First-principles data

Experimentally, Ga2AlN3 (alloy, P63mc) has a band gap of 4.09 eV (film, photoluminescence peak). When a neutral Ga vacancy (site 1 of 4) in Ga2AlN3 [Pm] (48-atom cell) is calculated with r2SCAN, the computed largest eigenvalue gap in the neighborhood of the Fermi level is 1.601 eV and the computed ε(lowest unoccupied) − ε(highest occupied) is 0.541 eV.
We ran r2SCAN on a neutral Zn vacancy in Sc4Pt2AgZn [R-3m] (32-atom cell) and found that its average DOS within approximately ±0.4 eV of the Fermi level is 0.632 states/eV per atom.